Simulation summary

According to DFT-PBE, trigonal InTlBi2 (space group P3m1) has a V/N of 41.2 A^3/atom.
At the SevenNet-0+D3(BJ) (machine-learned potential) level, rhombohedral MoSeTe (space group R3m) shows a V/N of 22.4 A^3/atom.
According to PBE+U, monoclinic GdIr4As6 (space group C2/c) has a V/N of 19.2 A^3/atom.
According to DFT-PBEsol, 4H-silicon carbide (space group P6_3mc) (input structure: variant 2 in space group P63mc) has a V/N of 10.4 A^3/atom. Measurements on SiC (R3m) find a volume of 10.33 Å³/atom (diffraction).
According to GFN1-xTB (tight binding), TiZr2TaSe8 (space group C2/m) (+1.5% biaxial strain in the (100) plane) (remark: doubtful: it relaxed to a cell whose proportions differ from the given one's by over 8%) has a V/N of 21.7 A^3/atom.
At the DFT-PBE level, monoclinic magnesium metasilicate (space group C2/m) shows a V/N of 10.4 A^3/atom. As measured, MgSiO3 (Pbca) has a volume of 10.41 Å³/atom (diffraction).
At the MACE-MPA-0 (machine-learned potential) level, hexagonal WVN2 (space group P6_3/mmc) (+2.4% [11-20] uniaxial strain) shows a V/N of 9.5 A^3/atom.
At the r2SCAN+D3(BJ)-ATM level, wurtzite boron nitride ((10-10) biaxial strain, ε = +0.8%) shows a V/N of 6.0 A^3/atom. When unstrained BN (F-43m) is measured, the volume is 5.91 Å³/atom (diffraction).